When alpha-boron in R-3m, #166 (+1.6% uniaxial deformation along [11-20], cell otherwise fixed) is calculated with MACE-MPA-0 (machine-learned potential), the energy relative to the unstrained cell is 1.897 meV/atom and the uniaxial stress, positive in tension is 5.195 GPa.
When Si4SO7 in R3, #146 is calculated with r²SCAN (remark: doubtful: it includes the strain energy of another functional's geometry), the formation energy is -2.0 eV/atom.
We ran PBEsol on Cd8Ni in I4/mmm, #139 and found that its density of states within about 0.2 eV of the Fermi level is 0.395 states/eV per atom.
We ran PET-OMat-S (machine-learned potential) on Ag3Ti2 in Cmcm, #63 and found that its formation energy is 0.0 eV/atom.
We ran r²SCAN+D3(BJ) on Cu3Mg3As4 in P-43m, #215 and found that its density of states within about 0.2 eV of the Fermi level is 0.470 states/eV per atom.
We ran r²SCAN on HfZrMoO6 in Cm and found that its magnetic moment is 0.2 μB/atom.
When Nb2WVSe8 in Cmmm is calculated with r²SCAN+rVV10, the volume is 22 Å³/atom.
We ran PBEsol on V5BaO8 in P4/m, #83 and found that its density of states within about 0.4 eV of the Fermi level is 0.351 states/eV per atom, its shear modulus (Hill average) is 120.9 GPa, its Young's modulus (Hill average) is 301.5 GPa, its elastic constant C11 is 314.1 GPa, its elastic constant C12 is 131.7 GPa and its elastic constant C13 is 97.76 GPa.
We ran r²SCAN on Hg4MgS3Se2 in R3m, #160 and found that its shear modulus (Hill average) is 14.94 GPa, its Young's modulus (Hill average) is 41.06 GPa, its elastic constant C11 is 79.18 GPa, its elastic constant C12 is 43.90 GPa, its elastic constant C13 is 39.51 GPa and its elastic constant C33 is 86.69 GPa.
When ZnAg2Ti4Mg in R-3m, #166 is calculated with PBEsol, the lowest optical phonon at the zone centre (negative if imaginary) is 62.62 cm⁻¹.
We ran r²SCAN+D3(BJ) on ReW2SSe5 in Cm, #8 and found that its density of states within about 0.2 eV of the Fermi level is 0.432 states/eV per atom.
When delafossite copper gallium oxide in R-3m, #166 (ε_[11-20] = +0.75%, uniaxial) is calculated with HSE06, the calculated band gap is 2.4 eV. Measurements on unstrained CuGaO2 (R-3m) find a band gap of 2.55 eV (powder, optical absorption).
When Co3SmB in Pm-3m, #221 (using the SmRh3B cell parameters) is calculated with r²SCAN, the density of states within about 0.2 eV of the Fermi level is 2.859 states/eV per atom, the spin polarisation near the Fermi level is 20.01 % and the largest spin moment on one atom is 4.977 μB.
When NaK2GeOF5 in I4mm, #107 (+2.25% isotropic strain within the (110) plane) is calculated with GW (G0W0@r²SCAN), the calculated band gap is 7.2 eV.
We ran SevenNet-0 (machine-learned potential) on Ga5NiLu in P4/mmm, #123 and found that its shear modulus (Hill average) is 21.34 GPa, its Young's modulus (Hill average) is 58.28 GPa, its elastic constant C11 is 105.7 GPa, its elastic constant C12 is 51.03 GPa, its elastic constant C13 is 57.58 GPa and its elastic constant C33 is 106.9 GPa.
We ran PBEsol on FeY2C2 in C2/m, #12 (AFM, alternating (100) planes) and found that its volume is 15 Å³/atom.
When La2Ir3CuAl4 in P-4m2 is calculated with PBEsol, the formation energy is -0.7 eV/atom.
When C8H18N2Te4 in C2/m (at 0.5 GPa) is calculated with DD-RSH-CAM, the calculated band gap is 1.8 eV.
We ran BLYP on lithium metal (Li) in I4/mmm, #139 and found that its bulk modulus is 14 GPa. In the lab, Li (phase not stated) shows a bulk modulus of 11.6 GPa (measurement temperature between 1 and 300 K).
We ran HSE06 on MoBa2O5 in I4mm, #107 and found that its volume is 19 Å³/atom.
When IrAl3O in R-3c, #167 is calculated with PBEsol, the formation energy is -1.0 eV/atom.
When Sn3Co2 in P6_3/mmc, #194 is calculated with PET-OMat-S (machine-learned potential), the bulk modulus is 96 GPa.
We ran HSE06@PBE on SnCdO2 in Pmn2_1, #31 (ε_[010] = +0.75%, uniaxial) and found that its calculated band gap is 1.4 eV.
When CsIBr6 in P-1, #2 is calculated with RS-DDH, the calculated smallest direct gap is 3.415 eV.